TlMnF3 (Pm-3m): theory against experiment

### Lattice constant a
| source | value | notes |
|---|---|---|
| measured | 4.251 Å | cubic perovskite, single crystal, 298 K |
| measured | 4.253 Å | 293 K, powder X-ray diffraction |
| measured | 4.248 Å | neutron powder diffraction |
| r2SCAN meta-GGA | 4.229 Å | calculated |
| DFT (PBEsol) | 4.207 Å | calculated |

### Density
| source | value | notes |
|---|---|---|
| measured | 6.79 g/cm³ | cubic perovskite |
| r2SCAN+U | 6.88 g/cm³ | calculated |
| DFT (PBEsol) | 7.052 g/cm³ | calculated |
| r2SCAN meta-GGA | 6.94 g/cm³ | calculated |
| HSE06 hybrid DFT | 6.74 g/cm³ | calculated |

### Curie-Weiss temperature
| source | value | notes |
|---|---|---|
| measured | -125 K | cubic |
| measured | -138 K | cubic perovskite, magnetic susceptibility |
| r2SCAN+U | -106 K | calculated |
| r2SCAN+U fit to orders | -106 K | calculated |

### Néel temperature
| source | value | notes |
|---|---|---|
| measured | 77 K | cubic |
| measured | 76 K | cubic perovskite, magnetostriction temperature dependence |
| r2SCAN+U fit to orders, Monte Carlo | 66 K | calculated |
| r2SCAN+U | 66 K | calculated |